Simulation summary

Task: estimate the DFT-PBEsol result for CHfMoN (P3m1, No. 156) ((0001) biaxial strain, ε∥ = -3%, ε⊥ = 0).
Answer: average nearest-neighbor distance 2.159 Å, shortest center-to-vertex distance in the Mo coordination polyhedron 2.119 Å and maximum distance from Mo to its first-shell neighbors 2.139 Å

Task: estimate the MS2 result for Co7Pd6Pt (P4/mmm, No. 123).
Answer: calculated Eg 0.00 eV

Task: estimate the SCAN result for As3BGaIn (P3m1, No. 156) (using the InGaBP3 cell parameters).
Answer: N(E) within ~0.2 eV of EF 0.037 states/eV per atom

Q: What does DFT-PBEsol give for AlN3ScY (Imm2, No. 44) ((010) in-plane biaxial strain of -2%)?
A: The ΔE vs. the undeformed cell is 13.44 meV/atom and the direction-averaged in-plane stress σip (positive for tension) is -9.725 GPa.

Q: What does DFT-PBE give for La2ScYO6 (P4/mmm) (remark: doubtful)?
A: The electron band mass is 2.11 m0.

Q: What does DFT-PBEsol give for Si2Sn (P-3m1, No. 164) (using the GeSi2 cell parameters)?
A: The average nearest-neighbor distance is 2.320 Å and the average Sn-site bond length (4 nearest neighbors) is 2.435 Å.

Q: What does EAM (force field) give for Mo4W3 (Fmmm, No. 69) ((001) in-plane biaxial strain of -1.6%)?
A: The ΔE vs. the undeformed cell is 13.30 meV/atom and the direction-averaged in-plane stress σip (positive for tension) is -8.700 GPa.

Task: estimate the PET-MAD-S 1.6 (machine-learned potential) result for CdAs (Fm-3m).
Answer: heat of formation 0.07 eV per atom

Q: What does DFT-r2SCAN give for β-CrPO4 (Cmcm) (remark: not the ground state)?
A: The heat of formation is -2.45 eV per atom.

Task: estimate the MACE-MPA-0 (machine-learned potential) result for Cd2SSe (P3m1) (-3.6% biaxial strain in the (0001) plane).
Answer: ΔE vs. the undeformed cell 18.18 meV/atom and direction-averaged in-plane stress σip (positive for tension) -2.951 GPa

Q: What does MACE-MPA-0 (machine-learned potential) give for ZrNb3O8 (C222)?
A: The lowest zone-center optical phonon frequency (negative if imaginary) is -73.74 cm⁻¹.

Task: estimate the DFT-PBE result for HfO4Sn (P-4m2, No. 115).
Answer: reciprocal of the direction-averaged inverse hole effective mass 1.702 m0

Q: What does DFT-PBE give for SbSe5Ta (I4mm, No. 107)?
A: The volume per atom is 47.6 A^3/atom.

Q: What does rev-vdW-DF2 give for Ge4SSe3 (Pm) (+0.5% uniaxial strain along [010])?
A: The maximum distance from S to its first-shell neighbors is 2.511 Å and the average lateral strain is -0.186 %.

Q: What does DFT-r2SCAN give for CoAgAl2 (P4/mmm) (-3% biaxial strain in the (001) plane)?
A: The total magnetic moment per atom is 0.12 Bohr magnetons per atom.

Q: What does DFT-PBE give for AsGa2P (Cm, No. 8)?
A: The reciprocal of the direction-averaged inverse hole effective mass is 0.122 m0.

Task: estimate the DFT-PBE result for a sheet of GeBi2SeTe3.
Answer: heat of formation -0.22 eV per atom

Task: estimate the mBJ result for C2CaHgO6 (R-3, No. 148).
Answer: calculated direct band gap 4.754 eV

Task: estimate the PBE+U result for CoCu3F6 (P21/c, No. 14).
Answer: total magnetic moment per atom 0.20 Bohr magnetons per atom

Task: estimate the vdW-DF-cx result for CsGeBrI2 (Pm) (on the lattice of CsGeClI2).
Answer: calculated direct band gap 0.409 eV

Q: What does DFT-PBEsol give for LaNi3 (R-3m, No. 166) (+2% axial strain along [1-100] at fixed cross-section) (remark: doubtful)?
A: The N(E) within ~0.4 eV of EF is 0.841 states/eV per atom.

Task: estimate the PET-OMat-S (machine-learned potential) result for VFeSb (F-43m) (on the lattice of NbFeSb).
Answer: GH 42.95 GPa, modulus of elasticity (Hill average) 112.7 GPa, single-crystal elastic constant C11 203.6 GPa, single-crystal elastic constant C12 47.64 GPa, single-crystal elastic constant C44 28.15 GPa and Voigt-Reuss-Hill Poisson ratio ν_VRH 0.311

Q: What does DFT-r2SCAN give for Hf2NbSi8Ti5 (Pmm2, No. 25) ((010) biaxial strain, ε∥ = +2.4%, ε⊥ = 0)?
A: The N(E) within ~0.4 eV of EF is 0.535 states/eV per atom, the ΔE vs. the undeformed cell is 15.12 meV/atom and the direction-averaged in-plane stress σip (positive for tension) is 6.172 GPa.

Q: What does DFT (LDA) give for NiSi (Pmmn)?
A: The heat of formation is -0.48 eV per atom.
As measured, NiSi (Pnma) has a formation enthalpy of -86.3 kJ/mol.

Q: What does DFT-HSE06 give for B2LaS6Sc (R-3, No. 148) (using the LuScB2S6 cell parameters)?
A: The calculated direct band gap is 3.184 eV.

Q: What does DFT (LDA) give for PtBi2 (P31m) (-1.5% biaxial strain in the (0001) plane) (remark: doubtful)?
A: The ΔE vs. the undeformed cell is 4.447 meV/atom.

Task: estimate the DFT-PBEsol result for O4TaTi (Cmmm, No. 65) (at p = 2.5 GPa).
Answer: maximum distance from O to its first-shell neighbors 2.018 Å and volumetric strain -1.071 %

Q: What does DFT (LDA) give for CrNiAs (P-62m) (+1.5% uniaxial strain along [11-20], other dimensions held)?
A: The N(E) within ~0.2 eV of EF is 0.964 states/eV per atom, the DOS spin polarization near EF is -15.23 %, the largest atomic spin magnetic moment is 1.339 μ_B, the ΔE vs. the undeformed cell is 2.488 meV/atom and the σ_uniaxial (tensile > 0) is 4.328 GPa.
In experiments on unstrained CrNiAs (P-62m), the ordered moment is 1.25 μB (powder, for Cr, neutron diffraction).

Task: estimate the DFT-PBE result for a 2D sheet of As4S3Se3 (using the Sb4S3Se3 cell parameters).
Answer: average nearest-neighbor distance 2.442 Å, thickness excluding van der Waals radii 5.290 Å and avg. 1NN shell distance (As site) 2.540 Å

Task: estimate the PET-OMat-S (machine-learned potential) result for Os2ReSi2Y (Cmmm, No. 65).
Answer: lowest zone-center optical phonon frequency (negative if imaginary) -45.23 cm⁻¹

Q: What does LDA (VWN) give for MoTe4W (P-6m2, No. 187) ((0001) biaxial strain, ε∥ = -1.5%, ε⊥ = 0)?
A: The calculated direct band gap is 1.042 eV.

Task: estimate the DFT-r2SCAN result for AlGa6Sb7 (Imm2, No. 44).
Answer: maximum distance from Sb to its first-shell neighbors 2.675 Å